Calculated properties

formula & space group & system & theory & result & measured \\
\hline
Ba$_{8}$Zn$_{7}$Pd(CO$_{3}$)$_{8}$F$_{16}$ & #174 & - & r2SCAN & mean atomic volume 12.6 Å³/atom & - \\
CaCuP & P63/mmc & - & r2SCAN & mean atomic volume 18.3 Å³/atom & - \\
ScP5 & P21/m & - & optB86b-vdW & mean atomic volume 18.4 Å³/atom & - \\
chalcopyrite silver aluminum selenide & - & - & an optimally tuned hybrid with spin-orbit coupling & calculated band gap 2.91 eV & band gap 2.55 eV \\
LaAsO4 & I41/a & - & r2SCAN & magnetic moment per atom 0.00 μB/atom & - \\
Sr$_{3}$WO$_{6}$ (tristrontium tungstate) & #148 & - & HSE06 & calculated band gap 4.62 eV & - \\
Li$_{3}$CuNb$_{8}$O$_{22}$(010) surface & #1 & - & r2SCAN & E$_{surf}$ 0.90 J/m² & - \\
Hg$_{3}$In$_{2}$Se$_{3}$S$_{3}$ & #146 & - & r2SCAN+rVV10 & E$_{b}$ (hydrogenic donor) 5.4 meV; hydrogenic donor radius 76.5 Å; total (electronic + ionic) dielectric constant ε$_{0}$ for screening of a point charge 17.5 & - \\
ZnGaAsS & R3m & (11-20) surface, against: water & r2SCAN+rVV10 & IE (semilocal DFT) 5.16 eV; electron affinity (semilocal DFT) 4.05 eV & - \\
MgCN2 & R-3m & - & DD-r2SCANH & calculated band gap 6.64 eV & - \\
Ti$_{3}$CrPt$_{12}$ & #123 & - & r2SCAN & enthalpy of formation -0.79 eV atom⁻¹ & - \\
Ba$_{5}$Zn$_{5}$In(10$\bar{1}$0) surface & #187 & - & r2SCAN & E$_{surf}$ 0.53 J/m² & - \\